Calculated properties

DFT (PBEsol) predicts that rock-salt NaF (Fm-3m) (biaxial ε∥ = +1.5%, (111) plane) has an elastic strain energy of 1.575 meV per atom and an average in-plane stress (tensile positive) of 1.329 GPa.

DFT (PBE) gives SnHfSrBaO6 (F-43m) (remark: doubtful) a hole eff. mass (directional harmonic avg.) of 1.231 m0.

DFT (PBE) predicts that Si3C (P-4m2) has a mean atomic volume of 15 Å³/atom.

DFT-LDA predicts that α-Ti (P63/mmc) has a mean atomic volume of 16 Å³/atom. Measurements on Ti (P63/mmc) find a volume of 17.66 Å³/atom (diffraction).

vdW-DF gives NbW3S2Se6 (P3m1) (+3.6% biaxial strain in the (0001) plane) a density of states N(E) averaged over approximately EF ± 0.4 eV of 0.232 states/eV per atom.

DFT (PBEsol) predicts that Cd2SSe (P4/mmm) (-1.6% uniaxial strain along [001]) has a mean atomic volume of 21 Å³/atom.

HSE06@PBE gives GaBP2 (P3m1) a computed VBM–CBM gap of 1.0 eV.

DFT (PBEsol) predicts that orthorhombic MgSiN2 (Pna21) (+2.4% biaxial strain in the (010) plane, other dimensions held) has a ⟨dNN⟩ of 1.849 Å, a smallest first-neighbour distance of silicon of 1.754 Å and a distance from Si to its farthest first-shell neighbor of 1.785 Å.

DFT (PBEsol) predicts that Sn2ZrTiO6 (P4/mmm) (at 8 GPa) has a ΔV/V of -4.064 %.

DFT (PBE) predicts that a 2D sheet of NiCoBr4 (remark: doubtful) has a computed VBM–CBM gap of 0.5 eV.

DFT (PBEsol) gives AlGa2Sb3 (P3m1) (remark: doubtful) a density ρ of 5.103 g/cc.

DFT (PBEsol) gives L12 Ir3Ta (biaxial ε∥ = +1.5%, (001) plane) a lowest zone-center optical phonon frequency (negative if imaginary) of 117.0 1/cm.

DFT (PBE) gives a 2D sheet of SnS2 an electron affinity of 5.2 eV.

PET-MAD-S 1.6 (machine-learned potential) predicts that G-phase Ni16Ti6Ge7 (biaxial ε∥ = +3.6%, (110) plane) has an elastic strain energy of 28.35 meV per atom and an average in-plane stress (tensile positive) of 9.596 GPa.

PBEsol0 predicts that GaInSe2 (Pmn21) has a computed lowest direct bandgap of 2.361 eV.

DFT (PBEsol) predicts that Al3In4P3As4 (R3m) (biaxial ε∥ = -0.5%, (0001) plane) has an average electron effective mass of 0.06 m0.